Within DFT-LDA, intermetallic IrPt (R3̄m, rhombohedral) (+3% biaxial strain in the (10-10) plane) is found to have a volume of 14.7 Å³/atom.
Within GGA-PBE, ordered TiSi₀.₇₅Ge₀.₂₅ (Cmmm, orthorhombic) is found to have a volume of 15.2 Å³/atom.
Within r2SCAN+rVV10, boron monophosphide (P6̄m2, hexagonal) is found to have a volume of 16.4 Å³/atom. In experiments on BP (F-43m), the volume is 11.68 Å³/atom (diffraction).
Within GGA-PBEsol, CuZnCr4O8 (I-4m2) (+3.6% biaxial strain in the (100) plane) is found to have a volume of 10.3 Å³/atom.